DFT results

formula & symmetry & case & method & remark & result & lab value \\
\hline
PbCd$_5$Se$_6$ & R3 & - & CAM-B3LYP & - & computed largest spacing between adjacent energy levels near the Fermi level 3.759 eV; computed HOMO-LUMO energy gap ΔE$_{HL}$ 3.759 eV & - \\
HgAlSCl & P3m1 & Ga$_\text{Hg}$ defect, 1/9 substitution & HSE06+D3(BJ) & - & computed largest spacing between adjacent energy levels near the Fermi level 1.574 eV; computed HOMO-LUMO energy gap ΔE$_{HL}$ 0.000 eV & - \\
hexagonal LaBr$_3$ & - & neutral O$_\text{i}$ defect, 24-atom simulation cell & HSE & - & computed largest spacing between adjacent energy levels near the Fermi level 4.037 eV; computed HOMO-LUMO energy gap ΔE$_{HL}$ 4.037 eV & undoped LaBr3 (P63/m): optical gap = 5.4 eV (10 K, synchrotron luminescence excitation spectra) \\
Sc$_2$PbZrO$_6$ & R3 & Hf$_\text{Sc}$ defect (site 2 of 2), 1/8 substitution & GGA-PBEsol & - & computed largest spacing between adjacent energy levels near the Fermi level 3.070 eV; computed HOMO-LUMO energy gap ΔE$_{HL}$ 0.000 eV & - \\
Pb8Sn2S5Se5 & P-1 & - & B3LYP & - & computed largest spacing between adjacent energy levels near the Fermi level 0.794 eV; computed HOMO-LUMO energy gap ΔE$_{HL}$ 0.794 eV & - \\
Pt$_3$PdSe$_8$ & - & sheet & HSE & - & computed largest spacing between adjacent energy levels near the Fermi level 1.418 eV; computed HOMO-LUMO energy gap ΔE$_{HL}$ 1.418 eV & - \\
ilmenite-type MgGeO$_3$ & R$\bar{3}$ & Co$_\text{Mg}$ defect, 1/8 substitution & HSE & - & computed largest spacing between adjacent energy levels near the Fermi level 4.640 eV; computed HOMO-LUMO energy gap ΔE$_{HL}$ 4.640 eV; net μ$_{spin}$ per cell 3 μB; maximum local spin moment 2.667 μB & undoped MgGeO3 (Pbca): optical gap = 5.68 eV (polycrystal, 295 K, diffuse reflectance) \\
Mn$_2$SCl$_2$ & C2/m & neutral V$_\text{Mn}$ defect, 30-atom simulation cell & DSH & - & computed largest spacing between adjacent energy levels near the Fermi level 3.042 eV; computed HOMO-LUMO energy gap ΔE$_{HL}$ 1.308 eV; net μ$_{spin}$ per cell 3 μB; maximum local spin moment 4.649 μB & - \\
GaAl$_7$N$_7$As & Pm & neutral V$_\text{Al}$ defect (site 1 of 7), 32-atom simulation cell & r²SCAN & doubtful: the moment doesn't fit the electron count, so bands are partly filled on this k-mesh & computed largest spacing between adjacent energy levels near the Fermi level 0.706 eV; computed HOMO-LUMO energy gap ΔE$_{HL}$ 0.000 eV & - \\
LaVO$_4$ & I4$_1$/a & neutral Va$_\text{La}$ defect, 48-atom simulation cell & r²SCAN & - & computed largest spacing between adjacent energy levels near the Fermi level 2.677 eV; computed HOMO-LUMO energy gap ΔE$_{HL}$ 0.000 eV & undoped LaVO4 (monoclinic monazite, P21/c): band gap = 3.5 eV (powder) \\
ZrVAt$_6$ & P$\bar{3}$1m & - & HSE06+D3(BJ) & - & computed largest spacing between adjacent energy levels near the Fermi level 1.560 eV; computed HOMO-LUMO energy gap ΔE$_{HL}$ 1.560 eV; maximum local spin moment 2.614 μB & - \\
Mo$_2$VSe$_5$Te & - & Nb$_\text{Mo}$ defect (next to 4 Se and 2 Te) in a sheet, 1/6 substitution & HSEsol & - & computed largest spacing between adjacent energy levels near the Fermi level 0.632 eV; computed HOMO-LUMO energy gap ΔE$_{HL}$ 0.632 eV; net μ$_{spin}$ per cell 2 μB; maximum local spin moment 1.248 μB & - \\